With GGA-PBEsol, we obtain for the B(C) defect in 211 MAX phase Zr2AlC (sublattice concentration 1/8) an energy of substitution of 1.36 eV.

With DFT-LDA, we obtain for the (11-20) facet of TiP (P63/mmc, #194) (d_slab = 3.5 Å) a work function φ of 5.25 eV.

Calculations on the V(Hf)⁰ defect in HfTaNbC3 (Imm2, #44) (supercell size: 30 atoms) with rev-vdW-DF2 yield a D(E) averaged from about 0.4 eV below to about 0.4 eV above E_F of 0.261 states/eV per atom.

Calculations on the (110) facet of Si3C (Imm2, #44) (d_slab = 12.9 Å) with r²SCAN yield a calculated bandgap energy of 0.00 eV.

With GGA-PBEsol, we obtain for the (100) facet of GeSc2Te4 (I-4m2, #119) (d_slab = 5.9 Å) an IP of 5.08 eV.

Calculations on the (001) facet of cubic CuSe2 (d_slab = 9.0 Å) with DFT-LDA yield a work function φ of 5.27 eV.

With rev-vdW-DF2, we obtain for HfTiZrSe4Te2 (Cm) a formation energy of -1.16 eV per atom.

With GGA-PBEsol, we obtain for KLi3Nb4O12 (R3, #146) a calculated bandgap energy of 3.09 eV.

With GGA-PBE, we obtain for the V(C)⁰ defect (site 4 of 5) in HfTa3WC5 (Cm, #8) (supercell size: 30 atoms) a D(E) averaged from about 0.4 eV below to about 0.4 eV above E_F of 0.315 states/eV per atom.

With r²SCAN, we obtain for the (110) surface of Si2SnGe (P4/mmm) (13.6 Å film) (remark: doubtful: it includes the strain energy of another functional's geometry) a specific surface energy of 0.44 J m-2.

With GGA-PBEsol, we obtain for a (111) slab of ScIr3 (thickness ≈ 9 Å, La substituted for the outermost Sc) (remark: doubtful) a D(E) averaged from about 0.2 eV below to about 0.2 eV above E_F of 0.812 states/eV per atom.

With MACE-MPA-0 (machine-learned potential), we obtain for the Ga(i)⁰ defect in LiGaS2 (R3m, #160) (vs. pure elements, 28 atoms/cell) an energy of formation of 0.95 eV.

Calculations on the (10-10) facet of wurtzite AlN (d_slab = 8.1 Å) with HSE06+D3(BJ) yield a conduction band minimum below the vacuum level of 2.73 eV. In the lab, AlN (wurtzite, P63mc) shows an electron affinity of 1.9 eV (298 K).

Calculations on the (11-20) facet of CaZrSb2 (R-3m, #166) (d_slab = 8.4 Å) with GGA-PBE yield a specific surface energy of 0.77 J m-2.

Calculations on the Zr(Ta) defect in GdTaO4 (P2/c, #13) (sublattice concentration 1/4) with GGA-PBEsol yield a unit-cell parameter a of 5.182 Å, a b-axis length of 5.454 Å, a length of lattice vector c of 5.340 Å, a ⟨d_NN⟩ (dopant site, 6-fold coordination) of 2.118 Å and a per-atom volume change ΔV/V_0 of 0.348 %.

Calculations on a (11-20) slab of Cd2PCl (about 9 Å thick, orientation given in the ordered crystal's axes, with bismuth in place of the outermost phosphorus) with r2SCAN+D3(BJ) yield a calculated smallest direct gap of 0.995 eV.

Calculations on the Al(Sn) defect in IrSn2 (Fm-3m, #225) (sublattice concentration 1/16) with GGA-PBEsol yield a D(E) averaged from about 0.4 eV below to about 0.4 eV above E_F of 0.449 states/eV per atom.

Calculations on SrPd2Ge2 (I4/mmm, #139) with GGA-PBEsol yield a D(E) averaged from about 0.4 eV below to about 0.4 eV above E_F of 0.545 states/eV per atom.

Calculations on the (010) facet of Ga3As2Sb (Imm2, #44) (d_slab = 18.6 Å) with HSE06@PBE yield a conduction band minimum below the vacuum level of 3.68 eV.

Calculations on ZnSiTe3 (R3m, #160) with SevenNet-l3i5 (machine-learned potential) (remark: doubtful: it includes the strain energy of another functional's geometry) yield a formation energy of -0.02 eV per atom.

With PBE+rVV10L, we obtain for the V(Mo)⁰ defect in WMoS4 (P-6m2, #187) (supercell size: 24 atoms) (remark: doubtful: the moment doesn't fit the electron count, so bands are partly filled on this k-mesh) a net μ_spin per cell of 1.811 Bohr magnetons and a largest local magnetic moment (spin contribution) of 0.257 Bohr magnetons.

Calculations on Li5Cl3Br2 (R-3m, #166) with PET-MAD-S 1.6+D3(BJ) (machine-learned potential) (remark: without LO-TO splitting) yield a maximum zone-center phonon frequency (no LO-TO splitting) of 394 cm^-1. When LiBr0.4Cl0.6 (alloy, Fm-3m) is measured, the highest zone-centre phonon is 181 cm⁻¹ (film, 295 K, far-infrared transmission minimum).

With PBE+D4, we obtain for the (010) facet of InAl2AsSb2 (Cm, #8) (d_slab = 8.7 Å) an IP of 4.86 eV.

Calculations on the (10-10) facet of LiCd (R-3m, #166) (d_slab = 5.2 Å) with GGA-PBEsol yield a specific surface energy of 0.69 J m-2.